Mn5SnBr12 (space group C2/m, #12) | r2SCAN+U+rVV10 | net spin moment: 0.28 μ_B/atom
Cs3EuP2S8 (space group P21, #4), Mössbauer signal from 151Eu nuclei | r2SCAN+rVV10 | isomer shift at Eu nuclei (EuF3 standard): -4.9 mm/s
GdFeO3 (space group Pnma, #62) | r2SCAN+U | formation energy from the elements: -2.81 eV per atom [measured: formation enthalpy -1360 kJ/mol (298.15 K, solid-state electrochemical cells and DSC)]
BaSiN2 (space group Cmce, #64) | GW (G0W0 from r2SCAN) | theoretical min. direct gap: 4.76 eV | quasiparticle residue at the top of the valence band: 0.78 | CBM quasiparticle weight Z: 0.83 | theoretical electronic band gap Eg with SOC included: 4.62 eV | theoretical spin-orbit-corrected direct band-gap energy: 4.76 eV [measured: band gap 4.1 eV (powder, diffuse reflectance)]
K3WO(SH)S3 (space group Pmn21) | r2SCAN+rVV10 | hydrogen electric field gradient (Vzz): 2.20 ×10²¹ V/m² | hydrogen electric field gradient (EFG) asymmetry parameter: 0.01 | abs(CQ) for H: 0.152 MHz | highest-frequency H NQR line: 0.114 MHz
Rb2VSe5 (space group C2, #5) | r2SCAN+rVV10 | me*[001]: 0.13 m_e | electron effective mass along [010]: 14 m_e
Na2MgHf2S6 (space group C2/m, #12) | r2SCAN | b-axis hole effective mass: 0.54 m_e | mh* along a: 0.55 m_e | out-of-plane hole effective mass (⊥ ab): 14 m_e
RbNa2PdO2 (space group Pnnm, #58) | r2SCAN | electron effective mass along [010]: 4.7 m_e | conduction-band effective mass along a: 21 m_e
MgTaFe4 (space group F-43m, #216) | r2SCAN | imaginary dielectric function ε2 (interband only) at 0.5 eV: 73 | imaginary dielectric function ε2 (interband only) at 0.75 eV: 60 | imaginary dielectric function ε2 (interband only) at 1 eV: 40 | imaginary dielectric function ε2 (interband only) at 1.25 eV: 37 | imaginary dielectric function ε2 (interband only) at 1.5 eV: 37 | imaginary dielectric function ε2 (interband only) at 2 eV: 25
Mg3InBi (space group P-1) | r2SCAN+rVV10 | indium electric field gradient (Vzz): -5.04 ×10²¹ V/m² | indium electric field gradient (EFG) asymmetry parameter: 0.93 | abs(CQ) for In: 94.1 MHz | highest-frequency In NQR line: 14.5 MHz | bismuth electric field gradient (Vzz): -20.1 ×10²¹ V/m² | bismuth electric field gradient (EFG) asymmetry parameter: 0.35
CsRbNa2Cl4 (space group P2/m) | HSE06 | theoretical min. direct gap: 6.07 eV | theoretical electronic band gap Eg with SOC included: 6.05 eV
Tb2O(SeO3)2 (space group P42/ncm, #138) | HSE06 (remark: 4f levels left out) | theoretical min. direct gap: 4.63 eV
TiWB2 (space group Amm2, #38) | r2SCAN | stiffness matrix element C44: 244 GPa | stiffness matrix element C55: 228 GPa | stiffness matrix element C66: 281 GPa
Y5Ni2Si (space group I4/mcm, #140) | r2SCAN | σ_abs/V for a small spherical nanoparticle in water at λ = 400–700 nm: 19 μm²/μm³ | σ_abs/V for a small spherical nanoparticle in water at λ = 700–1350 nm: 5.7 μm²/μm³
Rb2CmTe3O12 (space group C2/m, #12) | r2SCAN | CB effective mass me* at 4° from the a* direction: 9.0 m_e | electron effective mass along [010]: 14 m_e | electron effective mass at 4° from the c axis: 16 m_e
PaOI2 (space group R3m, #160) | r2SCAN+rVV10 | ⟨q_Bader⟩(Pa): 2.35 e | ⟨q_Bader⟩(O): -1.28 e | ⟨q_Bader⟩(I): -0.53 e
RhPdIn2 (space group P4/mmm, #123) | r2SCAN | stiffness matrix element C11: 167 GPa | stiffness matrix element C12: 147 GPa | stiffness matrix element C13: 145 GPa | stiffness matrix element C33: 160 GPa | stiffness matrix element C44: 70.7 GPa | stiffness matrix element C66: 62.2 GPa
CsTl2NbO4 (space group Pmn21, #31) | r2SCAN+rVV10 | niobium electric field gradient (Vzz): 4.15 ×10²¹ V/m² | niobium electric field gradient (EFG) asymmetry parameter: 0.45 | abs(CQ) for Nb: 32.1 MHz | highest-frequency Nb NQR line: 5.27 MHz
ScPdGa5 (space group P4/mmm, #123) | r2SCAN | scandium electric field gradient (Vzz): -1.06 ×10²¹ V/m² | scandium electric field gradient (EFG) asymmetry parameter: 0.00 | abs(CQ) for Sc: 5.64 MHz | highest-frequency Sc NQR line: 1.21 MHz | palladium electric field gradient (Vzz): -0.29 ×10²¹ V/m² | palladium electric field gradient (EFG) asymmetry parameter: 0.00
Nb4InC2O (space group P-6m2, #187) | r2SCAN | σ_abs/V for a small spherical nanoparticle in water at λ = 400–700 nm: 16 μm²/μm³ | σ_abs/V for a small spherical nanoparticle in water at λ = 700–1350 nm: 5.8 μm²/μm³
Rb2HgMnCl6 (space group Fm-3m, #225) | r2SCAN+U+rVV10 | Mn spin moment magnitude (with SOC): 4.42 μ_B
Rb2InPuCl6 (space group P21/c, #14) | HSE06 | theoretical min. direct gap: 3.13 eV
LaY3Pd2 (space group Pmc21, #26) | r2SCAN | avg. Bader vol. (La): 26.6 Å3 | avg. Bader vol. (Y): 19.0 Å3 | avg. Bader vol. (Pd): 37.6 Å3
Y6AsP2S3 (space group C2/m) | r2SCAN | formation energy from the elements: -2.12 eV per atom